Simulation summary

Calculations on yttrium monoaluminate (space group Imma) with mBJ yield an electron band mass of 0.89 m_e. With AM05, we obtain for Ti3Mn3Sn2 (space group P-6m2) a magnetic moment of 0.5 μB/atom. Calculations on HfTa<sub>2</sub>O<sub>6</sub> (space group P-3m1) with PBEsol yield an average DOS within approximately ±0.2 eV of the Fermi level of 0.335 states/eV per atom. Calculations on SnGe3Si2N8 (space group Pm) (+2.4% uniaxial strain along [100], other dimensions held) with mBJ (remark: doubtful) yield a hole conductivity effective mass (directional harmonic mean) of 2.012 m_e. Calculations on ordered Zn<sub>0.5</sub>Hg<sub>0.5</sub>S (space group P3m1) with PET-OMat-S (machine-learned potential) yield a formation energy of -0.4 eV atom⁻¹. With PET-OMat-S (machine-learned potential), we obtain for Al<sub>5</sub>PAs<sub>3</sub>Sb (space group Imm2) (under biaxial strain of +1.2% in the (001) plane) an elastic strain energy of 2.156 meV/atom and a direction-averaged in-plane stress σ<sub>ip</sub> (positive for tension) of 1.171 GPa. Calculations on magnesium metasilicate (space group C2/m) ((001) in-plane biaxial strain of +2%, no out-of-plane cell relaxation) with LDA (remark: doubtful) yield a hole conductivity effective mass (directional harmonic mean) of 6.248 m_e. Calculations on hafnium germanate (space group P-4m2) with PBE yield an average volume per atom of 11 A^3/atom. As measured, HfGeO4 (I41/a) has a volume of 10.34 Å³/atom (diffraction). With LDA (VWN), we obtain for a sheet of PbSnSe<sub>3</sub> (+2.4% in-plane uniaxial strain perpendicular to the shortest lattice vector) an average DOS within approximately ±0.2 eV of the Fermi level of 0.381 states/eV per atom. With PBEsol, we obtain for CoNi<sub>3</sub>Ge<sub>2</sub>Si<sub>2</sub> (space group Pmm2) (-3.6% [010] uniaxial strain) an average volume per atom of 12 A^3/atom. With PBEsol+D3(BJ), we obtain for As<sub>3</sub>N<sub>5</sub> (space group Imm2) (under biaxial strain of +1.2% in the (100) plane) a calculated E<sub>g</sub>^dir of 1.616 eV. Calculations on ordered ZnS<sub>0.5</sub>Se<sub>0.5</sub> (space group Pmn2<sub>1</sub>) (under biaxial strain of +1.6% in the (010) plane) with Stillinger-Weber (force field) yield an elastic strain energy of 4.274 meV/atom and a direction-averaged in-plane stress σ<sub>ip</sub> (positive for tension) of 1.986 GPa.